formula & symmetry & system & method & result & experiment \\
\hline
Ga1 Pd6 Zr1 & No. 65 & Cmmm site ordering & DFT (r2SCAN) & mass density 10.80 g/cc; mean nearest-neighbour distance 2.728 angstrom; unit-cell parameter a 5.599 angstrom; lattice parameter b 16.85 angstrom; c-axis length 7.821 angstrom & - \\
S7 Sn1 Zn6 & No. 160 & - & hybrid DFT (HSE06) & calculated smallest valence-to-conduction band gap at the same k-point 1.326 eV; median of the optical transition energies 6.642 eV & - \\
Co4 Ta1 Ti3 & No. 123 & - & PBEsol+DMFT & long-time d-shell moment in the paramagnet (maximum over sites) 0.327 Bohr magnetons; max. instantaneous d moment 1.624 Bohr magnetons; mass enhancement factor 1.472 & - \\
Mo1 O6 Sc2 & No. 121 & - & rMS-RPBEl & hole conductivity effective mass (directional harmonic mean) 2.045 mₑ & - \\
Cd1 Hg1 Mg2 Te4 & No. 82 & +1.5% equibiaxial strain in (001) & DFT (r2SCAN) & calculated energy gap 1.49 eV & - \\
C4 Ta3 Zr1 & No. 12 & +1.6% [100] uniaxial strain & DFT (r2SCAN) & unit-cell parameter a 10.78 angstrom; lattice parameter b 3.180 angstrom; c-axis length 5.525 angstrom; mass density 12.15 g/cc; mean nearest-neighbour distance 2.238 angstrom; minimum first-shell coordination distance d_min of Zr 2.305 angstrom & - \\
Co1 Cs2 O6 Rb1 & No. 225 & - & DFT (PBEsol) & volume per atom 18.7 Å3/atom & - \\
Ag2 S1 Se4 Sr2 Zr1 & No. 8 & - & DFT (PBEsol) & calculated energy gap 0.00 eV & - \\
C7H5Br2NO2 & No. 2 & at a pressure of 3 GPa & optB88-vdW & calculated smallest valence-to-conduction band gap at the same k-point 2.652 eV & - \\
MnB & Cmcm & +1.6% biaxial strain in the (010) plane & DFT (r2SCAN) & net magnetization 1.01 μB per atom & unstrained MnB (Cmcm): saturation moment per atom 0.77 μB (10 K, vibrating-sample magnetometry) \\
orthorhombic AgCNS & Pnnm & -1% uniaxial strain along [001] & DFT (PBEsol) & calculated smallest valence-to-conduction band gap at the same k-point 2.164 eV & - \\
CsTlVF2Br4 & I-4m2 & - & DD-r²SCANH & calculated energy gap 3.62 eV & - \\
Ge3 Se5 Sn3 Te1 & No. 99 & -1.6% equibiaxial strain in (001) & hybrid DFT (HSE06) & calculated energy gap 0.29 eV & - \\
VGe2 & I4/mmm & - & DFT (r2SCAN) & volume per atom 14.5 Å3/atom & - \\
C4H2N2Se4 & P21/c & at 4.5 GPa & rVV10 & electronic density of states near the Fermi level (within about 0.4 eV) 0.293 states/eV per atom & - \\
Au2NiIn & I4/mmm & - & DFT (PBEsol) & bulk modulus K 155 GPa & - \\